La3 Lu1 O1 in #221, NM calculation by DFT (r2SCAN) → V/N 27.7 Å³ per atom
Br6 Cs2 Pb1 V1 in #225 by r²SCAN+U+rVV10 → density 4.78 g/cm3
Al2 Be2 Te5 in #44 by DFT (r2SCAN) → heat of formation -0.49 eV atom⁻¹
Cd1 Ga1 P1 S1 in #160 by an independent-particle absorption spectrum (r²SCAN, shifted to HSE06's gap) → high-frequency dielectric constant ε∞ in the independent-particle approximation 7.11, zero-frequency birefringence at the independent-particle level 0.011, zero-frequency IPA refractive index n(0) 2.67, spread in the absorption edge across light polarizations 0.29 eV, calculated absorption onset offset E_onset − Eg 0.06 eV
TaNbH6As4O18 in P1 by r²SCAN, static, by perturbation theory → powder d_eff in the static limit 2.66 pm/V, static SHG coefficient d for parallel polarizations in the optimal direction 3.53 pm/V
Cl1 In1 Te1 in #12 by r²SCAN+rVV10 → CBM effective mass 0.40 m_e
Cs1 I3 Sr1 in #167 by r²SCAN+rVV10 → density 4.02 g/cm3, cohesive energy (E_coh) 3.30 eV atom⁻¹ [measured: Cs1 I3 Sr1 (Cmcm): density 4.25 g/cm³ (single crystal, Eu-doped)]
Ca5 F28 La1 Li15 in #99 by DFT (r2SCAN) → net spin moment 0.00 μB per atom
C1 Na2 O3 in #9 by r²SCAN, of the electrons alone, at long wavelengths → refractive index 1.507, birefringence 0.142 [measured: C1 Na2 O3 (C2/m): refractive index 1.535 (powder)]
O8 Se1 Te3 in #4 by r²SCAN, of the electrons alone, at long wavelengths → birefringence 0.209, refractive index 2.239
Tm2AgIn in P4/mmm by PBEsol, at 300 K with vibrations → vibrationally corrected PBEsol equilibrium volume at 300 K 23.50 Å³ per atom
Hg3AsSe4Br in P63mc by HSE06+D3 → calculated minimum vertical gap between the valence and conduction bands 2.24 eV, calculated energy gap including spin-orbit interaction 1.86 eV, density 7.54 g/cm3, decomposition energy (negative if stable) -12 meV atom⁻¹ [measured: optical gap 2.1 eV (taken as an indirect gap, at an unstated temperature, from a Tauc plot of absorption, on a single crystal)]
Ca1 O6 Pb1 Ti2 in #26 by r²SCAN+rVV10 → net spin moment 0.00 μB per atom
Al1 O4 P1 in #220 by r²SCAN+rVV10 → calculated energy gap 6.23 eV [measured: Al1 O4 P1 (phase not stated): optical gap 8.1 eV]
NiGe2Se4 in P2/m by r²SCAN+rVV10 → V/N 23.9 Å³ per atom
Ba2 Ge2 K1 in #127 by a learned potential, on a structure that the potential relaxed and DFT didn't → equilibrium volume V0 from ML force field relaxation only (no DFT relaxation) 36.14 Å³ per atom, E_f (MLIP energy and geometry, not DFT-relaxed) -0.389 eV atom⁻¹, ML-potential decomposition energy (negative if stable, structure relaxed by the potential and not by DFT) 156 meV atom⁻¹